ordered Cd0.5Zn0.5Se in R-3m | PET-MAD-S 1.6 (machine-learned potential) | volume: 20.8 Å³/atom
TaNb7C8 in P2/m | PET-OMat-S (machine-learned potential) | volume: 11.4 Å³/atom
WReO6 in P4/mmm, input geometry: Pmm2, No. 25 | PET-OMat-S (machine-learned potential) | volume: 14.0 Å³/atom
ordered TiCoGe0.5Si0.5 in P-6, +1.5% strain applied along the [0001] axis | PBEsol | volume: 13.0 Å³/atom
L12 Au3Ni, pressurized to 6 GPa | PBE | volume: 15.6 Å³/atom
In2AlAs3 in P3m1 | r2SCAN | volume: 26.5 Å³/atom
fluorite-type CoSi2, biaxially strained by +1% in the (001) plane | LDA | volume: 12.3 Å³/atom; vs experiment: unstrained CoSi2 (Fm-3m): volume 12.87 Å³/atom (diffraction)
ordered Hf0.5Zr0.5Se2 in R-3m, pressurized to 6 GPa | r2SCAN | volume: 20.6 Å³/atom
GaAs in P63/mmc | PBE | volume: 19.9 Å³/atom; vs experiment: GaAs (F-43m): volume 22.59 Å³/atom (diffraction)
H2HfWO6 in R-3 | PBE | volume: 9.2 Å³/atom
InGaScAlO6 in Cm, pressurized to 7.5 GPa | PET-MAD-S 1.6 (machine-learned potential) | volume: 11.1 Å³/atom
BaCuZrO4 in I4mm, pressurized to 8 GPa | MACE-MPA-0 (machine-learned potential) | volume: 13.3 Å³/atom